Computed values

Sr₂CoCuP₂ (space group No. 187) by PBEsol -> volume 19.5 Å^3/atom
Ta₂CoNi₅Al₄ (space group No. 139) by MACE-MPA-0 (machine-learned potential) -> volume 12.7 Å^3/atom
ZrNi8 (space group I4/mmm) by EAM (force field) -> volume 11.6 Å^3/atom
AlB2-type WB2 (space group P6/mmm) by PBEsol -> volume 8.7 Å^3/atom [expt.: volume = 8.03 Å³/atom (diffraction)]
wolframite-type gallium tantalate by SevenNet-l3i5 (machine-learned potential) -> volume 11.0 Å^3/atom
Ag₂Al₇ (space group No. 162) by EAM (force field) -> volume 16.7 Å^3/atom
Bi₂In₂Sb₂Te₉ (space group No. 12) by rVV10 -> volume 34.3 Å^3/atom
Cs₃Ag₃P₂ (space group No. 166) by PBEsol -> volume 30.3 Å^3/atom